Calculated properties

Formula & Symmetry & Method & Remark & Result & experimental value \\
\hline
monoclinic NaGaPb2 & #10 & DFT-r2SCAN & - & heat of formation -0.03 eV atom⁻¹ & - \\
tetragonal CoFeTeO6 & #102 & r²SCAN+U & - & net magnetization 0.11 Bohr magnetons per atom & - \\
monoclinic Pb2P2Se6 & #14 & HSE06+D3 & - & net magnetization 0.00 Bohr magnetons per atom & - \\
tetragonal CaFeSi & #129 & DFT-PBE & - & V/N 18.8 Å³/atom & - \\
orthorhombic LuThRu & #62 & DFT-r2SCAN & - & calculated density 11.43 g/cm3; ΔE vs. competing phases 0 meV/atom; E_coh 5.97 eV atom⁻¹; total density of states (TDOS) at E_F 0.71 per eV per atom & - \\
double perovskite Ba2CaWO6 & #225 & DFT-r2SCAN & - & net magnetization 0.00 Bohr magnetons per atom & - \\
BiCdO2Cl & I4mm & HSE06+D3 & - & V/N 17.2 Å³/atom & BiCdO2Cl (P21/m): volume 18.65 Å³/atom (293 K, diffraction) \\
hexagonal SrBe3O4 & #190 & DFT-HSE06 & - & heat of formation -2.86 eV atom⁻¹ & - \\
monoclinic LiGaBr4 & #14 & HSE06+D3 & - & heat of formation -1.21 eV atom⁻¹ & - \\
NiAs-type AlAs & #194 & DFT-r2SCAN & - & V/N 18.1 Å³/atom & AlAs (F-43m): volume 22.67 Å³/atom (diffraction) \\
monoclinic SrMn2F6 & #12 & r²SCAN+U & - & calculated density 3.63 g/cm3 & - \\
tetragonal KSbF6 & #132 & DFT-r2SCAN & - & calculated density 3.43 g/cm3; ΔE vs. competing phases -241 meV/atom; E_coh 3.86 eV atom⁻¹ & KSbF6 (cubic, Ia-3): density 3.457 g/cm³ \\
LaCoNiP2 & I-4m2 & DFT-r2SCAN & - & heat of formation -1.04 eV atom⁻¹ & - \\
tetragonal SrCrCl4 & #140 & r²SCAN+U & - & maximum local magnetic moment 3.44 μ_B; μ_0M_s 0.00 T; energy gain of the FM state over the most stable alternative spin configuration -7 meV per magnetic atom & - \\
monoclinic Zn3VSiN5 & #4 & DFT-r2SCAN & - & V/N 11.0 Å³/atom & - \\
monoclinic Pb2ZnWO6 & #5 & DFT-HSE06 & - & calculated direct gap E_g^dir 3.90 eV & - \\
Ir2AsPS2 & P21 & DFT-r2SCAN & - & calculated density 9.73 g/cm3; ΔE vs. competing phases 8 meV/atom; E_coh 5.19 eV atom⁻¹ & - \\
triclinic CrTaOF5 & #1 & r²SCAN+U & - & calculated E_g 1.78 eV & - \\
orthorhombic LaRhZn & #62 & DFT-PBE & - & V/N 20.9 Å³/atom & - \\
AgAl3Te5 & P1 & DFT-r2SCAN & - & calculated density 4.84 g/cm3; ΔE vs. competing phases 5 meV/atom; E_coh 3.28 eV atom⁻¹ & - \\
Na2PdH4 & I4/mmm & r²SCANh & - & calculated E_g 3.27 eV & - \\
Ca2MgWO6 & R3 & DFT-r2SCAN & - & heat of formation -2.99 eV atom⁻¹ & - \\
MgAuScS3 & R3m & r²SCAN+rVV10 & - & bulk modulus K 65 GPa & - \\
SrTa2O6 & P4/mmm & DFT-HSE06 & - & heat of formation -3.10 eV atom⁻¹ & - \\
rhombohedral Sn4P3 & #166 & DFT-r2SCAN & - & V/N 23.3 Å³/atom & - \\
rhombohedral Li4BeN2 & #166 & DFT-HSE06 & - & calculated E_g 3.04 eV & - \\
tetragonal Ba3Y2Mn4O11 & #139 & DFT-r2SCAN & - & V/N 13.6 Å³/atom & - \\
trigonal HfTeS & #156 & DFT-r2SCAN & - & net magnetization 0.00 Bohr magnetons per atom & - \\
orthorhombic RbReN2S & #57 & DFT-r2SCAN & - & calculated direct gap E_g^dir 2.27 eV & - \\
monoclinic La2IrO6 & #14 & DFT-r2SCAN & the magnetic order is undecided & net magnetization 0.28 Bohr magnetons per atom & - \\
KTaCl6 & C2/c & r²SCAN+rVV10 & - & calculated density 3.46 g/cm3; ΔE vs. competing phases -29 meV/atom; E_coh 4.01 eV atom⁻¹ & - \\
monoclinic KAuTe2 & #12 & DFT-HSE06 & - & calculated direct gap E_g^dir 0.81 eV & - \\